Calculated properties

| formula | symmetry | system | functional | result | experiment |
|---|---|---|---|---|---|
| Ti2V3C5 | C2/m | - | linear response in r2SCAN | electron-phonon mass enhancement parameter λ 0.62 | - |
| hexagonal ScHfN<sub>2</sub> | No. 194 | - | r²SCAN | shear modulus μ 164 GPa; tensile modulus 401 GPa | - |
| tetragonal Ag<sub>4</sub>Sn | No. 87 | - | r2SCAN+rVV10 | D<sub>calc</sub> 10.10 g/cm³; energy above the lowest-energy combination of other phases 11 meV atom⁻¹; cohesive energy E<sub>c</sub> 3.22 eV per atom; DOS at E<sub>F</sub> 0.25 per eV per atom | Ag4Sn (Mg type (hP2), P63/mmc): density = 10 g/cm³ |
| LaScO3 | Imma | - | r²SCAN | magnetization M 0.0 μ_B/atom | - |
| hexagonal TiNbN<sub>2</sub> | No. 194 | - | r2SCAN, from the Fermi surface | mean plasma energy ħω_p 3.97 eV | Ti0.5Nb0.5N (alloy, Fm-3m): plasma energy = 8.67 eV (film, ellipsometry) |
| trigonal Ta<sub>5</sub>NbC<sub>3</sub> | No. 157 | - | r2SCAN, intrinsic part, bands filled at 300 K | unconventional spin Hall conductivity (r²SCAN, spin polarisation along the spin flow) 192 ħ/e S/cm; intrinsic spin Hall conductivity calculated with r²SCAN -1102 ħ/e S/cm | - |
| cubic Ti<sub>6</sub>SnTe | No. 200 | - | r2SCAN+rVV10 | D<sub>calc</sub> 6.24 g/cm³; energy above the lowest-energy combination of other phases 21 meV atom⁻¹; cohesive energy E<sub>c</sub> 4.82 eV per atom; DOS at E<sub>F</sub> 0.70 per eV per atom | - |
| orthorhombic SrThOs<sub>4</sub>B<sub>4</sub> | No. 22 | - | r²SCAN | magnetization M 0.0 μ_B/atom | - |
| tetragonal Al<sub>4</sub>SnSb<sub>2</sub>Te | No. 82 | - | r2SCAN+rVV10 | calculated band gap 1.1 eV | - |
| rhombohedral V<sub>3</sub>ON | No. 148 | (01-12) surface | r²SCAN | electron work function 3.3 eV | - |
| cubic Ba<sub>4</sub>ZnGa<sub>12</sub>Ge<sub>4</sub>P<sub>6</sub> | No. 217 | temperature: 600, bands: hse06, carriers: electrons, doping: 19 | strained cells' stresses (r2SCAN) | longitudinal elastic constant supplied to AMSET 110 GPa | - |
| orthorhombic LiCoSiO<sub>4</sub> | No. 74 | - | Boltzmann equation in the hybrid HSE06 | fractional contribution of the wave-like channel to κ<sub>ph</sub> at T = 300 K (BTE, HSE06 force constants) 0.70 %; anisotropy factor κ<sub>lat</sub>(max)/κ<sub>lat</sub>(min) at T = 300 K from the BTE with the HSE06 hybrid functional 1.03; HSE06 lattice thermal conductivity along the least conductive direction at 300 K 53.4 W/m·K; mean relative phonon linewidth at 300 K (BTE, HSE06) 0.37 %; direction-averaged lattice thermal conductivity κ<sub>lat</sub> at 300 K from the HSE06 phonon BTE 54.14 W/m·K | - |
| orthorhombic Ni<sub>2</sub>FeO<sub>3</sub> | No. 71 | - | r2SCAN with the gap of HSE06, with independent particles | extinction coefficient κ of the film at a wavelength of 193 nm 1.53; film refractive index at 193 nm 1.72 | - |
| tetragonal TlBa<sub>2</sub>Cd<sub>2</sub>V<sub>3</sub>O<sub>12</sub> | No. 142 | - | r²SCAN | D<sub>calc</sub> 5.70 g/cm³; energy above the lowest-energy combination of other phases 9 meV atom⁻¹; cohesive energy E<sub>c</sub> 5.29 eV per atom | - |
| CuCrS2 | R-3m | - | HSE | calculated E<sub>g</sub> (direct) 2.73 eV | CuCrS2 (R3m): smallest direct gap = 1.21 eV (nanostructure, UV-vis-NIR absorption) |
| monoclinic Ag<sub>3</sub>Au<sub>3</sub>Ge<sub>10</sub>P<sub>12</sub> | No. 5 | - | strained cells' levels (r2SCAN, without spin-orbit coupling) | electron deformation potential 1.9 eV | - |
| trigonal Na<sub>2</sub>LuS<sub>2</sub> | No. 164 | - | r2SCAN+rVV10 | heat of formation -1.7 eV per atom | - |
| tetragonal RuPt | No. 129 | (102) surface | r²SCAN | surface energy σ 2.2 J/m2 | - |
| trigonal CsScP<sub>2</sub>Se<sub>6</sub> | No. 149 | - | r2SCAN+rVV10 | shear modulus μ 8 GPa; tensile modulus 20 GPa | - |
| Rb4RuF6 | R-3c | - | HSE | calculated band gap 3.5 eV | - |
| cubic ScMgCu<sub>2</sub> | No. 225 | - | GGA-PBEsol | smallest principal value of the phonon-limited resistivity tensor at 300 K with spin-orbit coupling (SOC) 14.14 μΩ cm; resistivity anisotropy ρ<sub>max</sub>/ρ<sub>min</sub> with SOC 1.00; Ziman resistivity ρ<sub>e</sub>-ph at T = 77 K with spin-orbit coupling (SOC) 2.54 μΩ cm; temperature coefficient of the phonon-limited resistivity at 300 K with spin-orbit coupling 0.356 % per K; Drude electron collision time at 300 K with spin-orbit effects included 10.8 fs; PBEsol plasma energy including spin-orbit coupling 5.66 eV | - |
| orthorhombic germanium monosulfide | No. 62 | (100) surface | r2SCAN+D4 | surface energy σ 0.2 J/m2 | - |
| Zr2Ge | I4/mmm | - | GGA-PBEsol | shear modulus μ 64 GPa; tensile modulus 165 GPa | - |
| YIr2O6 | P-31m | - | r²SCAN | thermal-conductivity-weighted median phonon mean free path at 300 K from r2SCAN BTE calculations 33.0 nm; four-phonon contribution to the total scattering rate of heat-carrying phonons at 300 K (BTE, r2SCAN) 3.0 % | - |
| orthorhombic BAsO<sub>3</sub> | No. 33 | - | HSE | calculated band gap 6.2 eV | - |
| Hf3ZrN4 | Pm-3m | - | r²SCAN | current spin polarization (I<sub>maj</sub> − I<sub>min</sub>)/(I<sub>maj</sub> + I<sub>min</sub>) 0.00 %; lowest intraband plasma frequency over all polarization directions 9.06 eV; max. eigenvalue of the ω<sub>p</sub> tensor 9.06 eV; resistivity × mean free path (ρλ) 6.8 10⁻¹⁶ Ω m²; ρ × λ (best axis) 6.8 10⁻¹⁶ Ω m²; ρλ along the worst axis 6.8 10⁻¹⁶ Ω m² | - |
| wurtzite aluminum arsenide | No. 186 | - | r²SCAN | shear modulus μ 44 GPa; tensile modulus 110 GPa | AlAs (F-43m): shear modulus = 42.4 GPa, Young's modulus = 116 GPa |
| triclinic CsIn(SeO<sub>3</sub>)Br<sub>2</sub> | No. 2 | - | HSE | calculated E<sub>g</sub> (direct) 4.65 eV; calculated E<sub>g</sub> (with SOC) 4.54 eV; D<sub>calc</sub> 3.78 g/cm³; energy above the lowest-energy combination of other phases 27 meV atom⁻¹ | - |
| GaRbCs2OS2 | #14 | - | an optimally tuned hybrid (PBE-based, with a spin-orbit correction) | calculated difference between the minimum direct gap and the fundamental gap with the optimally tuned hybrid functional 0.08 eV | - |
| GaAl3As4 | P-43m | - | HSE | calculated E<sub>g</sub> (direct) 2.07 eV; D<sub>calc</sub> 4.08 g/cm³; energy above the lowest-energy combination of other phases 3 meV atom⁻¹ | Ga0.25Al0.75As (alloy, F-43m): smallest direct gap = 2.42 eV (300 K, Schottky barrier photoresponse) |
| CdMn3Sb4O14 | P3121 | - | r2SCAN+U | D<sub>calc</sub> 6.17 g/cm³; energy above the lowest-energy combination of other phases 32 meV atom⁻¹ | - |
| triclinic RuN<sub>3</sub>Cl<sub>2</sub> | No. 2 | - | DD-r2SCANH with spin-orbit coupling | DD-r2SCANH minimum direct gap minus fundamental gap 0.01 eV | - |